We ran HSE06+D3(BJ) on a sheet of HfZr2S3Te3 (P1) (2 layers) (remark: doubtful) and found that its EA is 4.91 eV. When a Li-on-Mg substitution (Li(Mg)) in MgVI4 (R-3m, no. 166) (1 in 4) is calculated with r2SCAN+D3(BJ) (remark: doubtful: the moment doesn't fit the electron count, so bands are partly filled on this k-mesh), the net magnetic moment of the simulation cell (spin only) is 11.15 Bohr magnetons and the largest atomic spin magnetic moment is 2.731 Bohr magnetons. We ran optB86b-vdW on the (110) surface plane of Ir2Co2NiAl5 (P2/m, no. 10) (10.6 Å film) and found that its electron work function is 4.59 eV. We ran DFT (PBEsol) on NbNi2Al (P4/mmm, no. 123) and found that its minimum optical phonon frequency ω_min at the Γ point (imaginary modes negative) is 163.6 cm⁻¹. We ran r2SCAN meta-GGA on a nanosheet of ScBi2SbSe6 (Cm, no. 8) (1 layer) and found that its calculated smallest valence-to-conduction band gap at the same k-point is 1.512 eV. When a sheet of AgGaP2S6 (C2) (1 layer) is calculated with r2SCAN+D3(BJ), the E_vac − E_VBM is 6.04 eV. When neutral antisite P on the Ga sublattice (PGa) (site 1 of 4) in Ga6PAs5 (R3, no. 146) (24-atom cell, from the pure elements) is calculated with r2SCAN meta-GGA, the E_form is 2.82 eV. When an Au-on-Co substitution (AuCo) in Nb2Fe3Co (R-3m, no. 166) (1 in 4) is calculated with r2SCAN+rVV10, the substitution energy is 0.85 eV. When a H-on-O substitution (HO) in stishovite (silicon dioxide) (6.25% H) is calculated with HSE06 hybrid DFT, the calculated widest band gap in the vicinity of the Fermi level is 4.841 eV, the calculated highest occupied to lowest unoccupied eigenvalue gap is 1.607 eV, the net magnetic moment of the simulation cell (spin only) is 1 Bohr magnetons and the largest atomic spin magnetic moment is 0.207 Bohr magnetons. As measured, undoped SiO2 (P42/mnm) has an optical gap of 8.75 eV (single crystal, 290 K, optical absorption threshold). When Mg2Al2S2Se3 (P-3m1) is calculated with PET-OMat-S+D3(BJ) (machine-learned potential), the cell volume per atom is 21.7 A^3/atom. When a neutral Sb vacancy in Zr4GaSb (P4/mcc) (24-atom cell) is calculated with r2SCAN meta-GGA, the average DOS within approximately ±0.4 eV of the Fermi level is 0.769 states/eV per atom. When Sc2NO (C2/c, no. 15) is calculated with HISS, the calculated bandgap energy is 0.00 eV.